Simulation summary

Experimentally, unstrained LaAlO3 (R-3c) has a band gap of 5.6 eV (single crystal, optical measurement). rhombohedral LaAlO3 [R-3c] (+1.2% shear strain between [1-100] and [11-20]) was studied in HSE06, where its theoretical minimum direct energy gap equals 5.282 eV, its strain energy per atom equals 0.408 meV per atom and its shear stress equals 1.151 GPa. Within DD-RSH-CAM, AlBiO3 [C2/m, #12] is found to have a theoretical minimum direct energy gap of 5.053 eV. W2Mo2S5Te3 [P3m1, #156] was studied in rev-vdW-DF2 (remark: doubtful: the gap is so narrow that the bands may be crossed or inverted), where its theoretical minimum direct energy gap equals 0.679 eV. ZnHgSSe [P3m1, #156] was studied in GW (G0W0 from r2SCAN), where its theoretical minimum direct energy gap equals 1.168 eV. Within r2SCAN+D3(BJ), ZnAs2Te [R3m, #160] is found to have a theoretical minimum direct energy gap of 0.771 eV. When LiGaTe2 (I-42d) is measured, the band gap is 2.41 eV. chalcopyrite LiGaTe2 was studied in HSE06@PBE, where its theoretical minimum direct energy gap equals 2.529 eV. Within HSE06, Hf3SSe3Te2 [Cm, #8] (-1.5% axial strain in the [010] direction) (remark: doubtful) is found to have a theoretical minimum direct energy gap of 0.447 eV. Ti3Si4C7 [R3m, #160] (pressure: 3 GPa) was studied in HSE06, where its theoretical minimum direct energy gap equals 1.967 eV and its median optical transition energy equals 5.029 eV. Within rVV10, C2H6O6 [P21/c, #14] (pressure: 3 GPa) is found to have a theoretical minimum direct energy gap of 3.747 eV. Cd5ZnS2Te4 [Cm] was studied in MN15, where its theoretical minimum direct energy gap equals 2.319 eV. Within HSE06@PBE, HfZrO4 [I41/a, #88] ((001) in-plane biaxial strain of -0.5%) is found to have a theoretical minimum direct energy gap of 6.304 eV. Within vdW-DF-C09, BSe [Fmm2, #42] is found to have a theoretical minimum direct energy gap of 3.119 eV. CuNCO [Cmcm] was studied in MS0, where its theoretical minimum direct energy gap equals 2.106 eV. When AgGaO2 (β, Pna21) is measured, the band gap is 2.1 eV. Within HSE06, AgGaO2 [P3m1, #156] is found to have a theoretical minimum direct energy gap of 2.799 eV and a harmonic mean of the directional hole effective masses of 2.382 m₀. Within r2SCAN, Cs3RbK2As2 [P3m1, #156] is found to have a theoretical minimum direct energy gap of 0.532 eV. Ga3Se2S [P3m1, #156] ((0001)-plane biaxial strain: +1.5%, cell clamped out of plane) was studied in MS2, where its theoretical minimum direct energy gap equals 1.182 eV. Within r2SCANh, Sr3Ca5Ni2S12 [R32, #155] is found to have a theoretical minimum direct energy gap of 1.036 eV. Within HSE06+D3, SbSe2 [C2/m, #12] ((001) in-plane biaxial strain of -2%) is found to have a theoretical minimum direct energy gap of 1.460 eV, a strain energy per atom of 6.079 meV per atom and an average of the two in-plane principal stresses (tension taken as positive) of -1.714 GPa. C4HN5 [P21/c, #14] (pressure: 2 GPa) was studied in HSE06+D3(BJ), where its theoretical minimum direct energy gap equals 4.941 eV. In the lab, unstrained ZnO (P63mc) shows a band gap of 3.2 eV (300 K). ZnO [P3m1, #156] (+2.4% axial strain in the [11-20] direction) was studied in DD-RSH-CAM, where its theoretical minimum direct energy gap equals 3.186 eV and its median optical transition energy equals 11.26 eV. Within DD-r2SCANH, InVO4 [Cmcm, #63] ((001) in-plane biaxial strain of +2%) is found to have a theoretical minimum direct energy gap of 6.030 eV. Within HSE06+D3, C2As2F12N2Te4 [P21/c, #14] (pressure: 1 GPa) is found to have a theoretical minimum direct energy gap of 2.161 eV. Ga7AlTe3Se5 [P3m1] (at 2 GPa) was studied in rev-vdW-DF2, where its theoretical minimum direct energy gap equals 0.381 eV. Experimentally, unstrained Al2Te3 (hexagonal, P63mc) has a band gap of 2.2 eV. Within revPBE0, Al2Te3 [I41md, #109] (+1.2% axial strain in the [110] direction) is found to have a theoretical minimum direct energy gap of 3.315 eV. Al4Se4TeS [Pmm2, #25] was studied in GW (G0W0 from r2SCAN), where its theoretical minimum direct energy gap equals 3.986 eV. MgCdZnSe3 [P63mc, #186] (pressure: 6 GPa) was studied in SCAN0, where its theoretical minimum direct energy gap equals 3.291 eV and its median optical transition energy equals 7.949 eV. Within GFN1-xTB (tight binding), Si2C3 [C2/m, #12] is found to have a theoretical minimum direct energy gap of 1.574 eV. In experiments on Sb2O3 (Pccn) at ambient pressure, the band gap is 3.32 eV (powder, UV-Vis diffuse reflectance). Within B1WC, Sb2O3 [P63mc] (at 12 GPa) is found to have a theoretical minimum direct energy gap of 1.576 eV and a median optical transition energy of 5.959 eV. Within TASK, C14N2H6SeS [P1, #1] is found to have a theoretical minimum direct energy gap of 1.982 eV. Within HSE06, YWN3 [P21/m, #11] is found to have a theoretical minimum direct energy gap of 2.339 eV. Ga5ScN6 [Pmm2] (on the lattice of Ga5AlN6) was studied in HSE06, where its theoretical minimum direct energy gap equals 3.594 eV. Within AK13, C2H18CdN2O12S2 [P-1, #2] ((001) in-plane biaxial strain of +0.8%) is found to have a theoretical minimum direct energy gap of 6.461 eV.